Calculated properties

Y2O3 (yttrium oxide) (R-3m) by PBE+rVV10L (remark: doubtful: it includes the strain energy of another functional's geometry) => formation energy -2.68 eV/atom [expt.: Y2O3 (Ia-3): formation enthalpy = -1905.3 kJ/mol (298 K)]
Zr2Ti2CN3 (R-3m) by DFT-PBEsol => density of states within about 0.2 eV of the Fermi level 0.328 states/eV per atom
InAlP2 (Cm) by HSE06@PBE => computed smallest direct gap 2.410 eV [expt.: Al0.5In0.5P (alloy, F-43m): smallest direct gap = 2.69 eV (film, 5 K)]
PdSb2 (C2/c) by optB88-vdW (remark: doubtful: the gap is so narrow that the bands may be crossed or inverted) => computed smallest direct gap 0.145 eV
Al2CO (aluminum monoxycarbide) (R3m) by SevenNet-l3i5 (machine-learned potential) => lowest optical phonon at the zone centre (negative if imaginary) 182.6 cm⁻¹
orthorhombic tungsten diphosphide, +1.2% biaxial strain in the (001) plane by DFT-PBE => longest distance from W to its first shell of neighbours 2.532 Å, strain normal to the (001) plane -0.811 %
MoNbTi2O8 (C2/m) by DFT-r2SCAN => magnetic moment 0.25 μB/atom
CsAuSe (Cmcm), +2.25% biaxial strain in the (001) plane, other dimensions held by WC => computed smallest direct gap 1.826 eV
In2SnO5 (Pnma) by DFT-r2SCAN => computed smallest direct gap 1.552 eV
Fe4PtPdNi2 (Pmm2), -4.5% biaxial strain in the (100) plane, other dimensions held by EAM (force field) => energy relative to the unstrained cell 56.42 meV/atom, mean in-plane stress, positive in tension -18.80 GPa
Hf3NbO8 (Pm-3m), at 4.5 GPa by SCAN (remark: doubtful: the average over energy may be far from the value at the Fermi level itself, and can even change the other way) => density of states within about 0.4 eV of the Fermi level 0.328 states/eV per atom
MgZnO2 (P-6m2), -0.8% uniaxial strain along [0001] by PBEsol+D3(BJ) => energy relative to the unstrained cell 0.424 meV/atom, uniaxial stress, positive in tension -1.553 GPa
Sn5Ge3 (Cm), Cm order with 62% unlike pairs by DFT-PBEsol => density of states within about 0.2 eV of the Fermi level 0.075 states/eV per atom, energy relative to the Cm order with 75% unlike pairs -0.486 meV/atom
ilmenite-type manganese metagermanate, -1.2% uniaxial strain along [0001] by DFT-r2SCAN => largest spin moment on one atom 4.505 μB, energy relative to the unstrained cell 1.057 meV/atom, uniaxial stress, positive in tension -2.498 GPa [expt.: unstrained MnGeO3 (R-3): ordered moment = 4.6 μB (for Mn, 4.2 K, time-of-flight neutron powder diffraction)]
2H-tungsten disulfide (P63/mmc) by rev-vdW-DF2 => bulk modulus 58 GPa [expt.: bulk modulus = 61 GPa]
Zr2CSn MAX phase, -0.75% biaxial strain in the (0001) plane by RPBE => density of states within about 0.2 eV of the Fermi level 0.406 states/eV per atom
GeSiN2O (Cm), -1.6% biaxial strain in the (100) plane by PET-MAD-S 1.6+D3(BJ) (machine-learned potential) => energy relative to the unstrained cell 5.706 meV/atom, mean in-plane stress, positive in tension -4.536 GPa
HfMoN2 (P-6m2), +1.5% biaxial strain in the (11-20) plane, other dimensions held by CHGNet 0.3.0 (machine-learned potential) => energy relative to the unstrained cell 7.590 meV/atom, mean in-plane stress, positive in tension 7.625 GPa
ZnSnN2 (zinc tin nitride) (P-6m2) by DFT (LDA) => formation energy 0.53 eV/atom
HfWC2 (R-3m), -2% uniaxial strain along [1-100] by MACE-MPA-0 (machine-learned potential) => volume 11.1 Å³/atom
WMoIrPt (Pmm2), +1% uniaxial strain along [001] by DFT-PBE => volume 15.3 Å³/atom
cubic KCdF3 (Pm-3m), at 3 GPa by DFT-r2SCAN => lattice constant a 4.326 Å, density 4.278 g/cm³, mean distance to the nearest neighbour 2.342 Å, shortest distance from K to its first shell of neighbours 3.059 Å, longest distance from K to its first shell of neighbours 3.059 Å, change in volume -4.048 %
HfSTe (P3m1) by AM05 => density of states within about 0.2 eV of the Fermi level 0.227 states/eV per atom, mean Fermi velocity 3.945 10⁵ m/s
WMo3Se8 (P-6m2), +1% uniaxial strain along [1-100] by GFN1-xTB (tight binding) => volume 19.9 Å³/atom
Li2NiH4 (I4/mmm), on the lattice of Li2PdH4 by DFT-PBEsol => mean distance to the nearest neighbour 1.713 Å, mean distance from the Ni site to its 4 nearest neighbours 1.521 Å
PbF4 (lead tetrafluoride) (I4/mmm) by r²SCAN+rVV10 => computed smallest direct gap 2.654 eV
InGaN2 (P3m1), +3% uniaxial strain along [11-20], other dimensions held by DFT-PBE => computed band gap 0.00 eV [expt.: In0.5Ga0.5N (alloy, wurtzite, P63mc): band gap = 1.75 eV (film, 295 K, optical absorption)]
Pt4Pd3NiSi8 (Pm) by DFT-r2SCAN => formation energy -0.60 eV/atom
GeSi11 (C222) by DFT-r2SCAN => formation energy 0.43 eV/atom
TiMoCN (R3m) by DFT-PBE => formation energy -0.73 eV/atom
CdNiO2 (R-3m), +2.4% biaxial strain in the (0001) plane, other dimensions held by PBE+U => computed band gap 0.45 eV
Cd3Zn3S5Se (Cm) by DFT-PBE (remark: doubtful: it includes the strain energy of another functional's geometry) => formation energy -0.67 eV/atom